Computed values

magnesium monoxide, thin (001)-oriented layer, approximately 10 Å thick, with Ge on the outermost Mg sites
functional: GGA-PBEsol
IP: 5.1 eV

rhombohedral Ga2TeSe (R3m, No. 160), two-dimensional (2D) nanosheet, layer count 4
functional: PBE+D3(BJ)
calculated direct band gap: 0.417 eV
expt.: GaTe0.5Se0.5 (alloy, monoclinic, C2/m): band gap = 1.8 eV (nanostructure, photoluminescence)

24H-cadmium diiodide, two-dimensional (2D) nanosheet, layer count 4
functional: r2SCAN+D3(BJ)
orientationally averaged effective hole mass (harmonic average): 0.788 m_0

FeB-type manganese monoboride (Pnma, No. 62), (001) slab, 6.1 Å thick film
functional: GGA-PBEsol
work function: 4.9 eV

orthorhombic NiCoSi4 (Pmmn, No. 59), (100) slab, 7.5 Å thick film
functional: GGA-PBEsol
near-Fermi-level density of states (DOS, window half-width ≈ 0.2 eV): 0.408 states/eV per atom

tetragonal NiCo4Hf5 (P4/mmm, No. 123)
functional: GGA-PBEsol
near-Fermi-level density of states (DOS, window half-width ≈ 0.4 eV): 0.930 states/eV per atom
spin polarisation of the electronic states near the Fermi level: -3.19 %

CsCl-type AgLi, (110) slab, 9.0 Å thick film
functional: revPBE
remark: doubtful: it includes the strain energy of another functional's geometry
specific surface energy: 0.5 J/m2

monoclinic SnSi5N8 (Pm, No. 6)
functional: GGA-PBEsol
orientationally averaged effective hole mass (harmonic average): 1.257 m_0

orthorhombic WPdO4 (Cmmm, No. 65), two-dimensional (2D) nanosheet, 1 ML
functional: rev-vdW-DF2
enthalpy of formation: -1.5 eV atom⁻¹

AgP2SbSe6 (C2), sheet, 1 layer
functional: r2SCAN+D3(BJ)
cleavage energy: 0.3 J/m2

SiC7 (P-43m)
functional: GFN1-xTB (tight binding)
highest Γ-point phonon frequency of the simulation cell: 1225 cm⁻¹
ΔH_mix from the Fd-3m end members Si and C: 593.8 meV atom⁻¹

Ga2SeS (P3m1), I substituting for Se (site 1 of 2), 1 in 8
functional: PBEsol+D3
remark: doubtful: the moment doesn't fit the electron count, so bands are partly filled on this k-mesh
total magnetization of the cell: 0.771 μ_B
largest local magnetic moment (spin contribution): 0.044 μ_B

YHg (Pm-3m), (110) surface, 7.8 Å film
functional: optB88-vdW
remark: doubtful
near-Fermi-level density of states (DOS, window half-width ≈ 0.2 eV): 1.109 states/eV per atom

trigonal Al2GaSrAs (P3m1, No. 156), (11-20) slab, 8.5 Å thick film
functional: DFT-LDA
remark: doubtful: the gap is so narrow that the bands may be crossed or inverted
calculated direct band gap: 0.131 eV

NiAs-type chromium(II) telluride, (10-10) slab, 3.6 Å thick film
functional: GGA-PBE
near-Fermi-level density of states (DOS, window half-width ≈ 0.2 eV): 0.361 states/eV per atom
spin polarisation of the electronic states near the Fermi level: 99.06 %
largest local magnetic moment (spin contribution): 3.749 μ_B

cubic Si4GeC3 (P-43m, No. 215), C_Si[0] defect, pure-element reservoirs, 32-atom supercell
functional: GGA-PBE
formation energy: 3.1 eV